1. TiPtCuAl intermetallic (F-43m): r²SCAN+SOC N(E) within ~0.4 eV of E<sub>F</sub> 0.393 states/eV per atom
2. titanium nickel telluride (TiNi<sub>2</sub>Te<sub>3</sub>) (P2<sub>1</sub>/m), neutral Ti antisite on the Ni site (8-fold site), 24-atom host supercell: rVV10 N(E) within ~0.4 eV of E<sub>F</sub> 0.681 states/eV per atom
3. In<sub>5</sub>GaN<sub>4</sub>Sb<sub>2</sub> (Cm): r²SCAN+SOC N(E) within ~0.4 eV of E<sub>F</sub> 0.126 states/eV per atom
4. lithium hexafluorotitanate (Li<sub>2</sub>TiF<sub>6</sub>) (P-31m), O-on-F substitution, 16.7% O doping: optB88-vdW+U M<sub>tot</sub> per cell 1 μ_B, largest local magnetic moment (spin contribution) 0.707 μ_B
5. Sn<sub>2</sub>GeSi<sub>4</sub>C<sub>3</sub> (Cm): DFT-LDA N(E) within ~0.4 eV of E<sub>F</sub> 0.182 states/eV per atom
6. iron iridium cobalt silicide (Fe<sub>4</sub>IrCoSi<sub>2</sub>) (P-4m2): PBEsol+DMFT maximum PM-phase persistent d-shell moment 2.488 μ_B, instantaneous d-shell moment (maximum over sites) 2.710 μ_B
7. double perovskite La2ZnIrO6: HSE06 hybrid DFT a-axis length 5.563 angstrom, length of lattice vector b 5.750 angstrom, c 9.596 angstrom, mass per unit volume 8.345 g cm⁻³, average nearest-neighbour interatomic distance 2.094 angstrom, lattice parameter β (conventional cell) 125.1 deg [experiment: a = 5.591, b = 5.687, c = 7.931 Å (monoclinic double perovskite, 300 K, P21/n setting, neutron powder diffraction, on the paper's own axes)]
8. IrIn<sub>3</sub> intermetallic (Pnma), (100) surface plane, film thickness 3.7 Å: HSEsol (remark: doubtful: it includes the strain energy of another functional's geometry) surface energy γ 0.93 J/m2
9. Y<sub>2</sub>Cr<sub>3</sub>Al intermetallic (R-3m): DFT (PBEsol) mean atomic volume 16.8 A^3/atom
10. VPt<sub>4</sub>Ni<sub>3</sub> intermetallic (I4/mmm), neutral interstitial H atom, 32-atom host supercell: DFT (PBEsol) (remark: doubtful) M<sub>tot</sub> per cell 3.784 μ_B
11. cesium gold selenide (CsAuSe<sub>3</sub>) (C2/c), (010) surface plane, film thickness 13.1 Å: HISS electron affinity χ 3.38 eV
12. In<sub>5</sub>AlP<sub>2</sub>As<sub>4</sub> (P3m1), neutral vacant As site (site 4 of 4), 48-atom host supercell: r2SCAN meta-GGA average outward movement of the atoms coordinating the defect site -0.173 angstrom, maximum host-atom displacement Δr<sub>max</sub> 0.324 angstrom
13. Al<sub>3</sub>As<sub>2</sub>Sb (P6<sub>3</sub>mc), Sn-on-As substitution (site 1 of 2), substituted fraction x = 1/16: DFT (PBEsol) (remark: doubtful: the k-mesh, or the interpolation on it, may be too coarse) M<sub>tot</sub> per cell 0.421 μ_B, largest local magnetic moment (spin contribution) 0.037 μ_B
14. Pb<sub>7</sub>S<sub>5</sub>SeTe (Imm2), neutral vacant S site (site 2 of 5), 28-atom host supercell: HSE06 hybrid DFT calculated energy gap between occupied and unoccupied states 0.150 eV
15. LiMnPt<sub>2</sub>Sn<sub>2</sub> intermetallic (P-4m2): DFT-LDA (remark: doubtful: it includes the strain energy of another functional's geometry) enthalpy of mixing ΔH<sub>mix</sub> from the F-43m end members LiPtSn and MnPtSn 1.560 meV atom⁻¹
16. LaYAsSb (R3m), neutral Sb interstitial, 28-atom cell: DFT-LDA N(E) within ~0.4 eV of E<sub>F</sub> 0.265 states/eV per atom